{"formula": "Cs2RbI3", "sg": "P-3m1", "xc": "HSEsol", "average volume per atom [Å3/atom]": 53.6}
{"formula": "2H-AgNiO2", "sg": "P63/mmc", "expt.": "AgNiO2 (R-3m): volume = 11.45 Å³/atom (diffraction)", "xc": "r2SCAN", "average volume per atom [Å3/atom]": 11.3}
{"formula": "CoGe3V4", "sg": "P-31m", "xc": "PBEsol", "average volume per atom [Å3/atom]": 13.2}
{"formula": "HgK2Te2", "sg": "Ibam", "xc": "PBE", "average volume per atom [Å3/atom]": 40.2}
{"formula": "Tl2Ca8O9", "sg": "R-3m", "xc": "r2SCAN", "average volume per atom [Å3/atom]": 15.3}
{"formula": "BiO6SbSn", "sg": "P312", "xc": "r2SCAN", "average volume per atom [Å3/atom]": 13.7}
{"formula": "cesium hexabromoselenate(IV)", "sg": "P-3m1", "xc": "r²SCAN+rVV10", "average volume per atom [Å3/atom]": 34.0}
{"formula": "AuCrTe4", "sg": "P2/m", "xc": "r2SCAN", "average volume per atom [Å3/atom]": 28.7}
{"formula": "Cl6Cs2SbTl", "sg": "R-3", "xc": "r²SCAN+rVV10", "average volume per atom [Å3/atom]": 34.5}
{"formula": "B2MnV2", "sg": "P4/mbm", "xc": "r2SCAN", "average volume per atom [Å3/atom]": 9.2}
{"formula": "rhombohedral perovskite caesium germanium chloride", "xc": "r²SCAN+rVV10", "average volume per atom [Å3/atom]": 30.8}
{"formula": "RbFe2Te3", "sg": "Cmcm", "xc": "r²SCAN+rVV10", "average volume per atom [Å3/atom]": 31.4}
{"formula": "bismuth triselenide", "sg": "C2/m", "expt.": "Bi2Se3 (R-3m): volume = 28.38 Å³/atom (diffraction)", "xc": "r²SCAN+D4", "average volume per atom [Å3/atom]": 29.2}
{"formula": "hexagonal BaSe3V", "expt.": "volume = 24.87 Å³/atom (diffraction)", "xc": "PBE", "average volume per atom [Å3/atom]": 25.4}
{"formula": "V2Co2GaSb", "sg": "I-42d", "xc": "r²SCAN+rVV10", "average volume per atom [Å3/atom]": 14.7}
{"formula": "scheelite-type AgTcO4", "sg": "I41/a", "expt.": "volume = 13.84 Å³/atom (100 K, diffraction)", "xc": "r2SCAN", "average volume per atom [Å3/atom]": 13.5}
{"formula": "Ge3Sb3TiV2", "sg": "P4/nmm", "xc": "r2SCAN", "average volume per atom [Å3/atom]": 17.8}
{"formula": "CsMnF4", "sg": "P1", "expt.": "CsMnF4 (P4/nmm): volume = 16.66 Å³/atom (diffraction)", "xc": "r²SCAN+U", "average volume per atom [Å3/atom]": 20.1}
{"formula": "TaB4", "sg": "P63/mmc", "xc": "r2SCAN", "average volume per atom [Å3/atom]": 8.7}
{"formula": "AsCl2F7", "sg": "P1", "xc": "r²SCAN+D4", "average volume per atom [Å3/atom]": 17.8}
{"formula": "Al2CoLi", "sg": "P42/mnm", "xc": "PBE", "average volume per atom [Å3/atom]": 15.2}
{"formula": "manganese monoxide", "sg": "P42/mnm", "expt.": "MnO (Fm-3m): volume = 10.97 Å³/atom (diffraction)", "xc": "r²SCAN+U+rVV10", "average volume per atom [Å3/atom]": 13.8}
{"formula": "titanium(IV) fluoride", "sg": "I4/mmm", "xc": "r²SCAN+U", "average volume per atom [Å3/atom]": 12.2}
{"formula": "Na2S4O6·2H2O", "sg": "C2", "xc": "r²SCAN+rVV10", "average volume per atom [Å3/atom]": 12.8}